{"compound": "S3 Se1", "space_group": "Im-3m", "method": "r2SCAN+D4", "bulk modulus [GPa]": 90}
{"compound": "Ge1 Ir1 Pt3 Si3", "space_group": "Pm", "system": "point defect Ga_{Pt} (next to 1 Ge, 2 Ir, 2 Pt and 5 Si), Ga doping level: 16.7%", "method": "GGA-PBE", "density of states within about 0.4 eV of the Fermi level [states/eV per atom]": 0.290}
{"compound": "Al1 As4 Ga2 In1", "space_group": "P3m1", "system": "neutral point defect V_{As} (next to 3 Ga and 1 In), vs. pure elements, 32 atoms/cell", "method": "GGA-PBEsol", "defect formation energy [eV]": 2.60}
{"compound": "Li2BiNbO6", "space_group": "R3", "method": "GGA-PBEsol", "volume [Å³/atom]": 11.0}
{"compound": "Hf1 S2 Te2 Zr1", "system": "two-dimensional structure", "method": "GGA-PBE", "remark": "doubtful", "work function [eV]": 4.62}
{"compound": "As1 Ni1 Si1", "space_group": "F-43m", "system": "(110) slab, 3.9 Å thick", "method": "LDA", "surface energy [J/m2]": 0.99}
{"compound": "Mg1 N2 Ru1", "space_group": "R3m", "system": "(11-20) slab, 8.2 Å thick", "method": "GGA-PBEsol", "ionization energy [eV]": 3.66}
{"compound": "Hg2ZnTe3", "space_group": "Imm2", "system": "(100) surface, 9.1 Å film", "method": "HSE", "calculated smallest direct gap [eV]": 1.508}
{"compound": "Pt1 Se3 Te1 Ti1", "space_group": "Pm", "method": "rev-vdW-DF2", "volume [Å³/atom]": 22.5}
{"compound": "Mg1 O2 Zn1", "space_group": "P3m1", "system": "(11-20) slab, 6.6 Å thick", "method": "PBE+D3", "calculated band gap [eV]": 2.33, "lab value": "Mg1 O2 Zn1 (alloy, P63mc): band gap 4.5 eV (film)"}
{"compound": "K2 Li8 Nb1 O10 Ta1", "space_group": "P1", "method": "GGA-PBEsol", "density [g/cm³]": 3.964, "mean distance to the nearest neighbour [Å]": 1.986, "lattice constant a [Å]": 5.773, "lattice constant b [Å]": 5.891, "lattice constant c [Å]": 8.165, "mean distance from Nb to its 5 nearest neighbours [Å]": 1.963}
{"compound": "rock salt YAs", "system": "(001) slab, 11.5 Å thick", "method": "WC", "calculated band gap [eV]": 0.00}
{"compound": "Fe1 Pd3", "space_group": "Pmmm", "system": "(110) slab, 4.5 Å thick", "method": "GGA-PBE", "density of states within about 0.2 eV of the Fermi level [states/eV per atom]": 0.875}
{"compound": "C1 Hf1 N1 Ti1", "space_group": "R3m", "system": "neutral point defect V_{C}, vs. pure elements, 28 atoms/cell", "method": "MS2", "remark": "doubtful: it includes the strain energy of another functional's geometry", "defect formation energy [eV]": 1.51}
{"compound": "1T-TiSe2", "space_group": "P-3m1", "system": "neutral Ti vacancy, 27-atom cell, Ti-rich", "method": "PBE+D3(BJ)", "defect formation energy [eV]": 5.60}
{"compound": "GaAl4P4As", "space_group": "Cm", "system": "Si substituting for P (site 2 of 4), 1 in 12", "method": "GGA-PBE", "substitution energy [eV]": 2.56}